Computed values

Compound & Space group & System & Functional & Remark & Result & measured \\
\hline
Si2P6O3F2 & #3 & - & r2SCAN+rVV10 & - & calculated EP at the smallest direct gap 1.97 eV & - \\
YNi2Si2 & #139 & - & phonons alone in r2SCAN, at 300 K & - & mean free path of conduction electrons at 300 K with the r2SCAN meta-GGA 7.3 nm & - \\
MgPd6BBi & P42/mmc & - & DFT (r2SCAN) & - & mean atomic volume 15.5 Å3/atom & - \\
Li3NH(NH2) & #6 & - & r2SCAN+rVV10 & - & crystallographic density Dx 1.35 g/cm3; energy above the lowest-energy combination of other phases 22 meV per atom; atomization energy per atom 3.26 eV per atom & - \\
Cs2SnGeBr6 & #11 & - & r2SCAN+rVV10 & - & dn_avg/dP 102.02 10⁻³ per GPa; maximum M2 (longitudinal acoustic mode) 483.5 10⁻¹⁵ s³/kg; maximum n⁷p²/(ρv) for Brillouin scattering 1355.8 10⁻⁹ m² s/kg & - \\
chalcopyrite ZnSiAs2 & - & - & r2SCAN+rVV10, averaged at 300 K & - & average effective mass of holes 0.35 m0 & - \\
Ti2TaRe & #139 & - & BEEF-vdW & - & magnetization M 0.00 Bohr magnetons per atom & - \\
TaTe4 & #130 & - & r2SCAN+rVV10 & - & main component Vzz of the tantalum EFG tensor -19.74 10²¹ V/m²; EFG asymmetry parameter η at Ta 0.00; frequency of the uppermost line in the ¹⁸¹Ta NQR spectrum 324.3 MHz; nuclear quadrupole coupling constant of tantalum-181 1513.2 MHz & - \\
SbS2F7 & #1 & - & r2SCAN+D4 & - & magnetization M 0.00 Bohr magnetons per atom & - \\
α-Hg2MoO4 & - & - & r2SCAN+rVV10 & - & calculated electronic band gap 2.05 eV & - \\
Mn3ZnN & #221 & - & DFT (PBE) & - & magnetization M 0.00 Bohr magnetons per atom & - \\
BaCaMg4Bi4 & #10 & - & r2SCAN+rVV10 & - & crystallographic density Dx 5.79 g/cm3; energy above the lowest-energy combination of other phases 12 meV per atom; atomization energy per atom 2.92 eV per atom & - \\
RbCaH3 & Pm-3m & - & DFT (r2SCAN) & - & r2SCAN starting-point direct band gap 3.76 eV & - \\
Hf2Te3I & P3m1 & - & rev-vdW-DF2 & - & crystallographic density Dx 7.97 g/cm3; energy above the lowest-energy combination of other phases 40 meV per atom; density of states at the Fermi level 0.45 per eV per atom & - \\
LuScPt2 & #225 & wavelength: 633, thickness: 10 & DFT (PBEsol) & - & CIE 1976 colour parameter b* 28; chroma 29; total solar absorptance of a smooth, flat surface 36 %; luminous transmittance in daylight (10 nm film) 46 %; energy width of the hyperbolic regime 0.00 eV; reflectance difference between polarizations at 633 nm 0 points & - \\
Sr7CaSi4S16 & #1 & - & DFT (r2SCAN) & - & magnetization M 0.00 Bohr magnetons per atom & - \\
Cs3Rh6Bi2As4 & #139 & - & DFT (r2SCAN) & - & smallest principal value of the plasma frequency tensor 1.08 eV; largest principal plasma frequency 3.65 eV; ρ0λ 30.2 10⁻¹⁶ Ω m²; (ρλ)_max (worst axis) 228.2 10⁻¹⁶ Ω m²; rms Fermi velocity 5.57 10⁵ m/s; ωp,mid/ωp,min 3.4 & - \\
C54 TiSi2 & - & - & rev-vdW-DF2 & - & mean atomic volume 14.1 Å3/atom & volume = 14.14 Å³/atom (diffraction) \\
calcium oxyapatite (Ca10O(PO4)6) & - & - & DFT (r2SCAN) & - & high-frequency dielectric constant 2.80; min. optical phonon freq. -61 cm-1; maximum zone-center phonon frequency with LO-TO splitting 1137 cm-1 & - \\
Ge2SbP3 & Pnma & temperature: 300, bands: hse06, carriers: holes, doping: 19 & strained cells' levels (r2SCAN, without spin-orbit coupling) & - & deformation potential E_def of the valence band 3.2 eV & - \\
PbSe & #63 & - & r2SCAN+rVV10 & without LO-TO splitting & highest-frequency Γ mode without LO–TO splitting 144 cm-1 & - \\
SrAl2P2 & #194 & - & DFT (r2SCAN) & - & magnetization M 0.00 Bohr magnetons per atom & - \\
LaRhC2 & #38 & - & DFT (r2SCAN) & - & calculated electronic band gap 0.00 eV & - \\
CaCu4P2 & #136 & - & PBEsol, quasi-harmonic to first order & - & PBEsol mean coefficient of linear thermal expansion (CLTE) between 300 and 1000 K 16.4 ppm/°C; average linear thermal expansion coefficient at 300 K (PBEsol) 15.5 ppm/°C; average Grüneisen parameter at 300 K (PBEsol) 1.99; PBEsol thermal pressure coefficient at 300 K 5.52 MPa/K & - \\